GGA-PBE gives TiNbN2 (#123) (under uniaxial strain of +1% in the [100] direction) a volume of 10.3 Å³ per atom.

PBE0@PBE predicts that InGa2N3 (#119) (under uniaxial strain of +2% in the [001] direction) has a calculated minimum vertical band gap of 2.353 eV.

GGA-PBE gives Sn3SiGe4 (#156) (remark: without LO-TO splitting) a maximum zone-center phonon frequency (no LO-TO splitting) of 344 cm-1.

GGA-PBEsol predicts that CdZn7S6Te2 (P3m1) (+1.5% biaxial strain in the (11-20) plane, other dimensions held) has an energy relative to the unstrained structure of 4.163 meV per atom and a mean in-plane stress (negative in compression) of 2.155 GPa.

Experiment gives CuInS2 (I-42d) a volume of 21.20 Å³/atom (diffraction). GGA-PBEsol predicts that chalcopyrite CuInS2 (I-42d) has a volume of 20.8 Å³ per atom.

Experiment gives PbSe (Fm-3m) a volume of 28.71 Å³/atom (diffraction). GFN1-xTB (tight binding) gives PbSe (#194) a volume of 26.2 Å³ per atom.

GGA-PBE predicts that CsCl-type CoSi (Pm-3m) has a volume of 10.8 Å³ per atom.

GGA-PBEsol predicts that Li4SnSiP4 (Amm2) (at 6 GPa) has a longest center-to-vertex distance in the Li coordination polyhedron of 2.510 angstrom and a ΔV/V0 of -10.45 %.